Computed values

crystal  space group  case  method  remark  result  experiment
ZrHfCu  I4mm  -  EV93  -  near-Fermi-level density of states (DOS, window half-width ≈ 0.2 eV) 0.544 states/eV per atom; Fermi velocity averaged over the Fermi surface 3.696 10⁵ m/s  -
Co  Fm-3m  under uniaxial strain of -1% in the [001] direction  PBEsol+SOC  -  near-Fermi-level density of states (DOS, window half-width ≈ 0.2 eV) 1.156 states/eV per atom; maximum spin magnetic moment on a single atom 1.630 Bohr magnetons; magnitude of the largest atomic orbital magnetic moment 0.068 Bohr magnetons  Co (cubic close-packed (fcc), nanocrystalline, Fm-3m): ordered moment = 1.8 μB (film, 21.6 nm, for Co, 300 K, SQUID magnetometry)
SnMoS2Se2  R3m  3 GPa  r²SCAN+D3(BJ)  -  near-Fermi-level density of states (DOS, window half-width ≈ 0.2 eV) 0.118 states/eV per atom  -
Ni-Au-Ag-In compound NiAuAg3In  P-6m2  -  TM  -  near-Fermi-level density of states (DOS, window half-width ≈ 0.2 eV) 0.403 states/eV per atom  -
zirconium aluminum carbide Zr3AlC  Pm-3m  +1% equibiaxial strain in (001), other strain components zero  LAK  -  near-Fermi-level density of states (DOS, window half-width ≈ 0.2 eV) 0.422 states/eV per atom  -
Ti-Zr-Co compound Ti2ZrCo3  P4/mmm  constrained to the Hf2ZrCo3 lattice  PBEsol  -  near-Fermi-level density of states (DOS, window half-width ≈ 0.2 eV) 1.117 states/eV per atom; spin polarization ratio near the Fermi energy -8.84 %; maximum spin magnetic moment on a single atom 0.869 Bohr magnetons; MAE per atom (> 0 for easy axis) -0.018 meV/atom; MAE per unit volume (positive for easy-axis anisotropy) -0.186 MJ/m³; orbital magnetic moment μL of the most magnetic species 0.042 Bohr magnetons  -
Sc-Al compound ScAl2  Fd-3m  constrained to the TmAl2 lattice  PBEsol  doubtful  near-Fermi-level density of states (DOS, window half-width ≈ 0.2 eV) 0.659 states/eV per atom  -
hafnium scandium bismuth arsenide Hf3ScBi2As2  P3m1  -  HSEsol  -  near-Fermi-level density of states (DOS, window half-width ≈ 0.2 eV) 0.407 states/eV per atom  -
iron silicide Fe6Si  R-3m  spin-restricted  PBEsol  -  near-Fermi-level density of states (DOS, window half-width ≈ 0.2 eV) 2.691 states/eV per atom; energy relative to the ferromagnetically initialized state 338.4 meV per Fe atom  -
Mn-Mo-Cr-Ru compound Mn2Mo2Cr3Ru  Pmmm  3 GPa  PBEsol  doubtful  near-Fermi-level density of states (DOS, window half-width ≈ 0.2 eV) 1.026 states/eV per atom; spin polarization ratio near the Fermi energy 27.13 %; maximum spin magnetic moment on a single atom 2.747 Bohr magnetons  -
Au-Al compound AuAl  P21/m  -  optB88-vdW  -  near-Fermi-level density of states (DOS, window half-width ≈ 0.2 eV) 0.231 states/eV per atom  -
Hf-W compound Hf5W4  I4/mmm  -  r2SCAN  -  near-Fermi-level density of states (DOS, window half-width ≈ 0.2 eV) 1.113 states/eV per atom  -